Calculated properties

| compound | space group | system | experimental value | functional | remark | result |
|---|---|---|---|---|---|---|
| Co<sub>2</sub>Pt<sub>2</sub>IrAl | P4mm | - | - | r2SCAN | - | density 15.00 g cm⁻³; average nearest-neighbor distance 2.564 angstrom; unit-cell edge length a 2.784 angstrom; c-axis lattice parameter 10.39 angstrom; mean Ir-site bond distance (CN = 12) 2.709 angstrom |
| YZrSb | P4/nmm | - | - | PBEsol | - | bulk modulus B 90 GPa |
| LuO<sub>3</sub> | Cmcm | (001)-plane biaxial strain: +2% | - | PBEsol | without LO-TO splitting | highest-frequency Γ mode without LO–TO splitting 1165 cm^-1 |
| Hg<sub>4</sub>S<sub>2</sub>SeTe | C2/m | - | - | HSE06 | - | near-Fermi-level density of states (DOS, window half-width ≈ 0.2 eV) 0.297 states/eV per atom |
| CaInAlGe<sub>2</sub> | P3m1 | - | - | WC | - | average volume per atom 23.0 Å^3/atom |
| VMoP2 | P-3m1 | - | - | LAK | - | near-Fermi-level density of states (DOS, window half-width ≈ 0.2 eV) 0.424 states/eV per atom; average electron speed at the Fermi level 4.005 10⁵ m/s |
| Ca6SeS5 | P-62m | - | - | PBEsol | - | lowest optical phonon frequency at Γ (imaginary shown as negative) 123.4 cm^-1; average ε<sub>∞</sub> 5.238; polarization-averaged long-wavelength refractive index 2.289; optical anisotropy Δn (n<sub>e</sub> − n<sub>o</sub>) 0.018 |
| CsRbGeF<sub>4</sub>Br<sub>2</sub> | I-4m2 | - | - | TM | doubtful | hole effective mass (harmonic mean over directions) 3.324 m₀ |
| BaMgB2O5 | C2 | - | - | r²SCAN+D3(BJ) | - | ΔE<sub>f</sub> -2.93 eV atom⁻¹ |
| BeO | P42/mnm | at 2.5 GPa | BeO (P42/mnm) at ambient pressure: volume 6.97 Å³/atom (diffraction) | Tersoff (force field) | - | average volume per atom 7.9 Å^3/atom |
| PdAl | Pmmn | - | - | PBEsol | - | lowest optical phonon frequency at Γ (imaginary shown as negative) 95.76 cm^-1 |
| NaLiCo<sub>2</sub>O<sub>4</sub> | R-3m | superlattice period 1 + 1 | - | PBEsol | - | bulk modulus B 155 GPa |
| Cd3HgSe4 | I-42m | - | - | PET-OMAD-S (machine-learned potential) | without LO-TO splitting | highest-frequency Γ mode without LO–TO splitting 190 cm^-1 |
| BaTa2O6 | C2/m | - | - | PET-OMAD-S (machine-learned potential) | - | bulk modulus B 89 GPa |
| ZrTiP2O | C2/m | - | - | PBEsol | without LO-TO splitting | highest-frequency Γ mode without LO–TO splitting 604 cm^-1 |
| LuTaO<sub>4</sub> | I4<sub>1</sub>/a | - | - | MACE-MPA-0+D3(BJ) (machine-learned potential) | - | frequency of the highest optical mode at Γ in the computed cell 793.1 cm^-1 |
| PbCdSn<sub>2</sub>Se<sub>4</sub> | P2/m | [100] axis strained by +1.5%, remaining dimensions unchanged | - | r²SCAN+SOC | - | strain-induced change in total energy 1.533 meV per atom; σ (uniaxial, tension positive) 1.205 GPa |
| ordered Mg<sub>0.5</sub>Cd<sub>0.5</sub>S | I-42d | - | - | HSE06 | - | calculated energy band gap 3.25 eV |
| Cu3AsS4 | Pmn21 | +1% biaxial strain in the (100) plane | - | r2SCAN | - | lowest optical phonon frequency at Γ (imaginary shown as negative) 63.90 cm^-1 |
| Ti<sub>3</sub>WAu<sub>2</sub> | P4/mmm | - | - | HISS | - | calculated energy band gap 0.00 eV |
| ZnInAlSe<sub>2</sub>S<sub>2</sub> | C2 | - | - | HSE06 | - | frequency of the highest optical mode at Γ in the computed cell 441.5 cm^-1; mixing energy relative to ZnInAlS<sub>4</sub> and ZnInAlSe<sub>4</sub> in the I-4 structure 4.088 meV per atom |
| chalcopyrite LiInTe<sub>2</sub> | I-42d | (110)-plane biaxial strain: +0.8% | - | r²SCAN+D3(BJ) | without LO-TO splitting | highest-frequency Γ mode without LO–TO splitting 329 cm^-1 |
| PdAuZn | I4mm | (001)-plane biaxial strain: +0.75% | - | r2SCAN | - | average volume per atom 15.2 Å^3/atom |
| PbTe2 | I4/mcm | - | - | MACE-MPA-0 (machine-learned potential) | without LO-TO splitting | highest-frequency Γ mode without LO–TO splitting 138 cm^-1 |